First-principles data

Zr3B4 [Immm], on the lattice of Nb3B4
functional: GGA-PBEsol
density of states within about 0.2 eV of the Fermi energy: 0.415 states/eV per atom

SnSe [Fmm2], at 3 GPa
functional: rVV10
mean atomic volume: 27.6 A^3/atom
experiment: SnSe (Fm-3m) at ambient pressure: volume = 27.27 Å³/atom (diffraction)

hexagonal YZrNi4Al2 [P-6m2]
functional: r²SCAN
basal-plane ρe-ph at room temperature: 20.50 μΩ-cm
phonon-limited electrical resistivity ρc at room temperature: 51.63 μΩ-cm
λe-ph: 0.384
electron MFP at room temperature: 5.016 nm

ZrSc2Pt3Pd3In3 [Imm2], -1% biaxial strain in the (100) plane
functional: r²SCAN
a: 4.684 Å
lattice constant b: 13.78 Å
length of lattice vector c: 6.487 Å
theoretical density: 11.35 g/cm³
avg. NN distance rNN: 2.798 Å
shortest Pt nearest-neighbour distance: 2.791 Å

Mg5CdO6 [P-3m1]
functional: GGA-PBEsol
lowest q = 0 optical phonon frequency ν_opt (minus sign if imaginary): 85.21 cm-1
mean phonon thermal conductivity κph at a temperature of 300 K: 12.17 W/(m K)
κ_lat ⊥ c at room temperature: 15.03 W/(m K)
lattice thermal conductivity κL along c at room temperature: 6.459 W/(m K)
isotropic average of the lattice thermal conductivity tensor at room temperature in the absence of isotopic disorder: 12.80 W/(m K)

YLuV2Se8 [I-4], +1.5% biaxial strain in the (001) plane
functional: BLYP
elastic strain energy: 2.637 meV atom⁻¹
mean in-plane stress σ∥ (positive = tensile): 1.046 GPa

tetragonal AgGaSi5 [P4/mmm]
functional: r²SCAN
theoretical density: 4.495 g/cm³
avg. NN distance rNN: 2.559 Å
a: 3.569 Å
length of lattice vector c: 9.223 Å
avg. 1NN shell distance (Si site): 2.812 Å

tetragonal Hf2N2O [I4/mmm]
functional: r²SCAN
Hill shear modulus: 46.36 GPa
E_VRH: 127.7 GPa
stiffness matrix element C11: 215.4 GPa
stiffness matrix element C12: 151.1 GPa
stiffness matrix element C13: 137.0 GPa